First-principles data

r2SCAN+rVV10 predicts that SnCuLa3Se7 in P63 (uniaxial [11-20] strain of -1.5%) has a theoretical energy gap of 1.5 eV.
DFT-HSE06 gives GaAg2LuS4 in I-4 an atomic volume of 24 Å³/atom.
PET-OMat-S (machine-learned potential) gives BiCaBaBr in R-3m a second-order elastic constant C44 of 16.07 GPa, a polycrystalline Poisson's ratio ν (Hill average) of 0.294, a speed of sound (longitudinal, polycrystalline) of 2.939 km/s, a vt (polycrystal) of 1.589 km/s and a θD^el of 153.4 K.
DFT-r2SCAN gives Fe7Al2 in P-3m1 (+1.2% biaxial strain in the (0001) plane) a lowest Γ-point phonon frequency excluding acoustic modes (imaginary reported as negative) of 109.6 cm^-1.
DFT-PBEsol predicts that Al2NP in P-4m2 (uniaxial [100] strain of -0.8%) has an atomic volume of 15 Å³/atom.
DFT (LDA) gives Ga2Ni3Mn in P-3m1 (-1.5% biaxial strain parallel to (0001)) a density of states within about 0.2 eV of the Fermi energy of 0.593 states/eV per atom, a spin polarization near EF of -25.30 % and a largest single-site spin moment (m_max) of 3.268 μB.
DFT-r2SCAN gives InSb3P2As2 in Cm (remark: doubtful: it relaxed to a cell whose proportions differ from the given one's by over 8%; without LO-TO splitting) a highest Γ-point phonon frequency of 341 cm^-1.
DFT-PBEsol gives OsSi2 in Fm-3m a theoretical energy gap of 0.0 eV. When OsSi2 (Cmce) is measured, the band gap is 1.4 eV (thermal activation of high-temperature resistivity).
DFT-r2SCAN predicts that Al2S2Te in I41md (remark: doubtful: two programs disagree under PBEsol) has an average nearest-neighbour interatomic distance of 2.338 Å and a unit-cell edge length c of 10.19 Å.
DFT-r2SCAN gives La6P4SeS in C2/m a theoretical density of 5.346 g/cc, an average nearest-neighbour interatomic distance of 2.983 Å, a lattice parameter a of 22.25 Å, a b-axis length of 4.273 Å, a unit-cell edge length c of 7.405 Å and a lattice parameter β (conventional cell) of 109.4 deg.
DFT-PBEsol gives Pt3W in P4/mmm a θD^el of 316.2 K.
PET-OMat-S (machine-learned potential) predicts that Al5PtNbTi in Pmm2 has a Voigt–Reuss–Hill shear modulus of 73.42 GPa, a Hill-averaged Young's modulus of 184.1 GPa, a polycrystalline Poisson's ratio ν (Hill average) of 0.254, a speed of sound (longitudinal, polycrystalline) of 6.015 km/s, a vt (polycrystal) of 3.454 km/s and a θD^el of 454.4 K.
DFT-PBEsol predicts that NbTaGe in Fmmm (remark: without LO-TO splitting) has a highest Γ-point phonon frequency of 306 cm^-1.
mBJ gives chalcopyrite CdSiP2 a theoretical minimum direct band gap of 2.086 eV. In experiments on CdSiP2 (I-42d), the smallest direct gap is 2.65 eV (298 K).
HSEsol predicts that GaAl2PBi2 in P3m1 (lattice parameters set to GaAl2PSb2 values) has a theoretical energy gap of 0.0 eV.
r2SCAN+SOC gives ordered Ba0.5Ca0.5 in P63/mmc a density of states within about 0.2 eV of the Fermi energy of 1.212 states/eV per atom and an average electron speed at the Fermi level of 2.547 10⁵ m/s.